Simulation summary

* Ge3Ni3PtSi [Pm, monoclinic], -1.6% strain applied along the [001] axis: PBEsol mean atomic volume 13.6 Å³ per atom
* bcc Ta, under 4.5 GPa: PET-OMat-S (machine-learned potential) mean atomic volume 17.8 Å³ per atom [lab value: Ta (Im-3m) at ambient pressure: volume 18.06 Å³/atom (diffraction)]
* Ti4CoAlN2 [P-6m2], at 3 GPa: PET-OMAD-S (machine-learned potential) mean atomic volume 11.8 Å³ per atom
* LiFeBiNbO6 [Pm]: CHGNet 0.3.0 (machine-learned potential) mean atomic volume 14.4 Å³ per atom
* Li2CdSnS4 [Pmn21], +1.2% biaxial strain in the (001) plane: PBEsol mean atomic volume 22.7 Å³ per atom [lab value: unstrained Li2CdSnS4 (Pmn21): volume 22.48 Å³/atom (296 K, diffraction)]
* Mg3Zn2O5 [C2/m], -0.8% biaxial strain in the (001) plane: PET-OMAD-S (machine-learned potential) mean atomic volume 9.4 Å³ per atom
* AsCaCdI [Pmm2, orthorhombic], +3% strain applied along the [001] axis: MACE-MPA-0 (machine-learned potential) mean atomic volume 38.8 Å³ per atom
* zinc-blende CSn: PBEsol+D3(BJ) mean atomic volume 15.6 Å³ per atom
* hexagonal FeGe [P6/mmm, hexagonal], AFM, alternating (0001) planes: PBEsol mean atomic volume 13.9 Å³ per atom [lab value: FeGe (P213): volume 12.89 Å³/atom (diffraction)]
* GeSi3TaTi [C222, orthorhombic]: PBEsol mean atomic volume 14.4 Å³ per atom
* Mn4InAlB4 [Cmmm]: PET-OMat-S (machine-learned potential) (remark: doubtful: it relaxed to a cell whose proportions differ from the given one's by over 8%) mean atomic volume 9.8 Å³ per atom
* CNa6Te [Pmmm, orthorhombic]: PBEsol mean atomic volume 31.4 Å³ per atom
* TiNbCo6 intermetallic [P4/mmm, tetragonal]: PBE mean atomic volume 11.9 Å³ per atom
* cubic Laves phase CaNi2, under 1.5 GPa: MACE-MPA-0 (machine-learned potential) mean atomic volume 15.2 Å³ per atom
* B4 MgS: MACE-MPA-0 (machine-learned potential) mean atomic volume 23.2 Å³ per atom [lab value: MgS (Fm-3m): volume 17.61 Å³/atom (diffraction)]
* δ-WN [P-6m2]: revPBE mean atomic volume 10.4 Å³ per atom [lab value: volume 10.23 Å³/atom (diffraction)]